First-principles data

SrO2 (I4/mmm, no. 139) | HSE | highest vibration at Γ, without the longitudinal shift, in HSE06: 976 cm⁻¹ | strength of the strongest infrared line in HSE06: 588 km/mol per formula unit | strength per volume of all the infrared lines in HSE06: 20.15 km/mol per Å³ | share of the strongest infrared line in the strength of all, in HSE06: 70 % | frequency of the strongest infrared line in HSE06: 197 cm⁻¹; vs experimental value: highest zone-centre phonon = 865 cm⁻¹ (powder, Raman)
Cs4Be2SnGeTe8 (F222), (013) surface | r2SCAN+rVV10 | surface energy: 0.2 J/m²
Ba2NiTeO6 (Fm-3m, no. 225) | r2SCAN+U | bulk modulus: 135 GPa; vs experimental value: Ba2NiTeO6 (12-layer polytype, R-3m): bulk modulus = 102 GPa (powder, synchrotron XRD in diamond anvil cell)
Se5S (P2/c) | r2SCAN+rVV10 | shear modulus: 9 GPa | Young's modulus: 24 GPa
HfW2O8 (C2/c, no. 15) | r2SCANh | static dielectric constant: 15
LiCo4FeO8 (F-43m) | r2SCAN+U | largest atomic moment: 3.78 μB | magnetisation: 0.00 T | lead of parallel spins over the best other order: -21 meV per magnetic atom
Ba2Ge4Te3Se7 (R32, no. 155) | G₀W₀@r2SCAN (with r2SCAN's spin-orbit coupling added) | computed least direct gap by G0W0 with spin-orbit coupling: 1.52 eV | computed excess of the least direct gap over the band gap by G0W0 with spin-orbit coupling: 0.00 eV
MgZnP4 (P41, no. 76) | HSEsol (remark: without LO-TO splitting) | highest zone-center phonon: 494 cm⁻¹
LiSi3B2 (Cm) | r²SCAN | volume: 13 Å³ per atom
Bi9Te (R3m, no. 160) | r2SCAN+rVV10 | mean ε2 of the transitions between bands from 800 to 2500 nm: 75.1 | mean absorption of a small sphere in water from 700 to 1350 nm: 1.7 μm² per μm³ | mean absorption of a small sphere in water from 400 to 700 nm: 6.9 μm² per μm³
CaTmS2 (Fd-3m, no. 227) | r²SCAN (remark: 4f moments left out) | magnetic moment: 0.0 μB per atom
VRuIr6 (Pm-3m, no. 221) | r²SCAN | bulk modulus: 352 GPa
CaNbO2F (Pbcm, no. 57) | r²SCAN | density: 4.81 g/cm³ | cohesive energy: 6.33 eV/atom
ZrSiO4 (I41/amd, no. 141), temperature: 300 | Boltzmann equation in r2SCAN | mean lattice thermal conductivity at 300 K by the Boltzmann equation in r2SCAN: 21.07 W/(m K) | lattice thermal conductivity in its worst direction at 300 K by the Boltzmann equation in r2SCAN: 19.75 W/(m K) | ratio of the best direction's lattice thermal conductivity to the worst's at 300 K by the Boltzmann equation in r2SCAN: 1.20 | mean width of the phonons, as a share of their frequency, at 300 K by the Boltzmann equation in r2SCAN: 0.90 % | share of the lattice thermal conductivity that is tunnelling between modes at 300 K by the Boltzmann equation in r2SCAN: 2.00 %; vs experimental value: thermal conductivity = 6.1 W/(m K) (zircon, ceramic)
CdZnSb4 (P212121, no. 19) | r2SCAN+rVV10 | volume: 33 Å³ per atom
LiAg2Sb (I4/mmm, no. 139) | GGA-PBEsol | bulk modulus: 72 GPa